compound & symmetry & case & theory & remark & result & measured \\
\hline
Sm4Co4Al3Sn & P63mc & - & PBE & - & lattice constant a 8.759 Å; unit-cell parameter c 7.107 Å & - \\
Pb3ZnO4 & P4mm & -0.5% strain applied along the [100] axis & PBE+D3(BJ) & - & lowest q = 0 optical phonon frequency ν_opt (minus sign if imaginary) 28.34 cm-1; mean high-frequency relative permittivity 6.334; polarization-averaged long-wavelength refractive index 2.517 & - \\
Zn4Ta2O9 & P-3c1 & +1% biaxial strain in the (10-10) plane & LDA & - & theoretical VBM–CBM gap 3.0 eV & - \\
InGaS2 & - & sheet, +2% biaxial strain in its plane & PBE & without LO-TO splitting & highest Γ-point phonon frequency 305 cm-1 & - \\
CdHgSeTe & R3m & - & PBEsol & - & formation energy -0.2 eV/atom & - \\
Sc5YN6 & Pmmm & (001) in-plane biaxial strain of -3% & PBEsol & - & ΔE vs. the undeformed cell 32.74 meV per atom; mean biaxial stress (tension positive) -15.33 GPa & - \\
Co7Tb2TmB2 & P6_3/mmc & - & PBE & - & average volume per atom 13 Å³ per atom & - \\
cubic AgCs2SbBr6 & - & (001) in-plane biaxial strain of -3% & LDA & - & ΔE vs. the undeformed cell 15.49 meV per atom; mean biaxial stress (tension positive) -2.760 GPa & - \\
anti-Ruddlesden–Popper Ba4As2O & I4/mmm & +1.6% biaxial strain in the (100) plane & PBEsol & - & unit-cell parameter c 17.41 Å; density 5.094 g/cm3; nearest-neighbor distance averaged over all atoms 2.918 Å; smallest first-neighbour distance of oxygen 2.559 Å; longest O–neighbour distance in the first coordination sphere 2.617 Å; out-of-plane strain normal to (100) -0.683 % & unstrained Ba4As2O (I4/mmm): c = 17.336 Å \\
H12CuPbN2O6 & P-1 & - & SevenNet-0+D3(BJ) (machine-learned potential) & without LO-TO splitting & highest Γ-point phonon frequency 3448 cm-1 & - \\
δ′-NbN & P63/mmc & - & PBEsol & - & lattice constant a 2.958 Å; unit-cell parameter c 5.504 Å; density 8.516 g/cm3; nearest-neighbor distance averaged over all atoms 2.193 Å; smallest first-neighbour distance of niobium 2.193 Å; longest Nb–neighbour distance in the first coordination sphere 2.193 Å & a = 2.965, c = 5.535 Å (δ', hexagonal); NbN (fcc, Fm-3m): density = 8.4 g/cm³ (298 K) \\
CoAg & P-6m2 & - & r2SCAN & - & lowest q = 0 optical phonon frequency ν_opt (minus sign if imaginary) 84.07 cm-1 & - \\
Sn6CuAu5 & P-3m1 & (0001) in-plane biaxial strain of -1.6% & SevenNet-l3i5 (machine-learned potential) & - & average volume per atom 23 Å³ per atom & - \\
beta-ZrBaP2O8 & - & - & PET-OMat-S (machine-learned potential) & - & average volume per atom 16 Å³ per atom & - \\
CdGeBi2 & P-4m2 & - & LDA & - & theoretical VBM–CBM gap 0.0 eV & - \\
body-centered cubic Mo & - & - & WC & - & density of states N(E) averaged over approximately EF ± 0.2 eV 0.621 states/eV per atom; avg. Fermi velocity vF 8.047 10⁵ m/s & - \\